Within Stillinger-Weber (force field), tetragonal Zn2STe (space group P-4m2, #115) (-1.5% (110) biaxial strain) (remark: without LO-TO splitting) is found to have a highest phonon wavenumber at q = 0 (without LO–TO splitting) of 428 cm⁻¹. rhombohedral Zn3Cd2Mg2S7 (space group R3m, #160) was studied in SevenNet-0+D3(BJ) (machine-learned potential) (remark: without LO-TO splitting), where its highest phonon wavenumber at q = 0 (without LO–TO splitting) equals 348 cm⁻¹. Within AM05, GeSi7 (space group Pmm2) (+3% shear strain between [100] and [010]) (remark: without LO-TO splitting) is found to have a highest phonon wavenumber at q = 0 (without LO–TO splitting) of 502 cm⁻¹. Within MACE-MPA-0 (machine-learned potential), orthorhombic WO3 (space group Cmcm, #63) (remark: without LO-TO splitting) is found to have a highest phonon wavenumber at q = 0 (without LO–TO splitting) of 866 cm⁻¹. Within PET-MAD-S 1.6+D3(BJ) (machine-learned potential), trigonal LiAuBrI (space group P3m1, #156) (remark: without LO-TO splitting) is found to have a highest phonon wavenumber at q = 0 (without LO–TO splitting) of 314 cm⁻¹. Within MACE-MPA-0 (machine-learned potential), monoclinic ZrSc2SrO6 (space group P21/c, #14) (remark: without LO-TO splitting) is found to have a highest phonon wavenumber at q = 0 (without LO–TO splitting) of 796 cm⁻¹. trigonal GaInP2 (space group P3m1, #156) was studied in PET-MAD-S 1.6+D3(BJ) (machine-learned potential) (remark: without LO-TO splitting), where its highest phonon wavenumber at q = 0 (without LO–TO splitting) equals 360 cm⁻¹. Experiment gives GaInP2 (alloy, F-43m) a highest zone-centre phonon of 372 cm⁻¹ (infrared transmission). Within PET-OMAD-S (machine-learned potential), Y2ScAlN4 (space group R-3m) (remark: without LO-TO splitting) is found to have a highest phonon wavenumber at q = 0 (without LO–TO splitting) of 653 cm⁻¹.